crystal	space group	system	functional	calculated band gap [eV]	observed
ordered AlI<sub>0.5</sub>Br<sub>0.5</sub>	C2/m	-	HISS+SOC	1.3	-
InGa<sub>3</sub>P<sub>3</sub>As	Amm2	-	LMBJ	1.9	-
Si2Te	Cmcm	at 2 GPa	SCAN	0.0	-
platinum ditelluride	P-3m1	+1.5% shear strain between [1-100] and [11-20]	HSEsol	0.0	PtTe2 (1T monolayer, P-3m1): band gap = 0.51 eV (monolayer, film, scanning tunneling spectroscopy)
ordered Cd<sub>0.25</sub>Mg<sub>0.75</sub>Te	R3m	-	HSE06 hybrid DFT	2.5	Cd0.25Mg0.75Te (alloy, F-43m): band gap = 2.8 eV (film)
Cs<sub>3</sub>TaO<sub>2</sub>S<sub>2</sub>	Imm2	-	HSE06 hybrid DFT	4.0	-
V<sub>5</sub>Ru	Cmmm	+1.5% biaxial strain in the (100) plane	optB88-vdW	0.0	-
Cd<sub>3</sub>SnSe<sub>4</sub>	I-42m	-1% uniaxial strain along [100]	DFT-LDA	1.0	-
MgScCu<sub>2</sub>	Fm-3m	+2% biaxial strain in the (111) plane	HSE06 hybrid DFT	0.0	-
CsKC<sub>8</sub>N<sub>6</sub>	Cm	-	HSE06 hybrid DFT	5.1	-
TiNi<sub>2</sub>	Fd-3m	-0.8% uniaxial strain along [001]	PBEsol+DMFT	0.0	-
NaLa2TlTe4	P2/m	-	HSE06 hybrid DFT	1.6	-
Li<sub>3</sub>Tl	Fm-3m	-0.5% biaxial strain in the (111) plane	WC	0.0	-
rhombohedral KNbO3	R3m	+2.4% biaxial strain in the (11-20) plane, other dimensions held	MS0	3.3	-
carbon dioxide	R-3m	at 1.5 GPa	GW (G0W0 from r²SCAN)	10.8	-
FeZn2	Cmcm	-	HSE06 hybrid DFT	0.0	-